Calculated properties

Crystal, Symmetry, System, experiment, Theory, Mean atomic volume [Å³/atom]
orthorhombic MnNi3Co2, "Amm2, No. 38", -, -, MEAM (force field), 11
monoclinic HfPoSe4, "P2/m, No. 10", -, -, rVV10, 28
orthorhombic CoPt3Ni4, "Imm2, No. 44", +2% isotropic strain within the (100) plane, -, PET-OMat-S (machine-learned potential), 13
rhombohedral BaP2HfO6, "R-3, No. 148", -, -, HSE06, 15
tetragonal Ti3AuIn2, "P4/mmm, No. 123", +3% isotropic strain within the (001) plane, -, PET-OMat-S (machine-learned potential), 19
triclinic C10H6Se2, "P-1, No. 2", -, "volume = 12.25 Å³/atom (298 K, diffraction)", r2SCAN+D3(BJ), 12
rhombohedral WPt3, "R-3m, No. 166", -, -, EAM (force field), 15
cubic perovskite PbTiO3, -, -, PbTiO3 (P4mm): volume = 12.63 Å³/atom (diffraction), PET-MAD-S 1.6 (machine-learned potential), 12